First-principles data

crystal & space group & observed & functional & remark & ω$_{max}$(Γ) [cm^-1] \\
\hline
BaAgAsS$_4$ & I-4 & - & r2SCAN+rVV10 & has imaginary modes; without LO-TO splitting & 404 \\
Sc$_2$Se$_3$ & R-3m & - & r2SCAN+rVV10 & without LO-TO splitting & 298 \\
Cu3N & Pm-3m & Cu3N (cubic anti-ReO3, Pm-3m): highest zone-centre phonon = 629.1 cm⁻¹ (film, FTIR reflectivity and transmissivity) & r2SCAN & without LO-TO splitting & 668 \\
FeTiWO$_6$ & P4$_2$nm & - & r2SCAN+U & has imaginary modes; without LO-TO splitting & 879 \\
C$_{12}$H$_{24}$CaCl$_2$N$_6$O$_7$ & C2 & - & r2SCAN+rVV10 & without LO-TO splitting & 3687 \\
Li$_2$(N$_2$H$_4$)(BH$_4$)$_2$ & P2$_1$2$_1$2$_1$ & - & r2SCAN+rVV10 & without LO-TO splitting & 3470 \\
PtSiSb & P2$_1$/c & - & r2SCAN & without LO-TO splitting & 432 \\
scheelite-type AgTcO$_4$ & - & - & r2SCAN & without LO-TO splitting & 897 \\
GaTiF$_6$ & P-1 & - & r2SCAN+U & without LO-TO splitting & 648 \\
NiP$_2$S$_6$ & C2 & - & r2SCAN+rVV10 & without LO-TO splitting & 584 \\
TeO$_2$F$_2$ & P4/mmm & - & r2SCAN+rVV10 & has imaginary modes; without LO-TO splitting & 880 \\
Bi$_2$ZnO$_4$ & C2/m & - & r2SCAN & without LO-TO splitting & 524 \\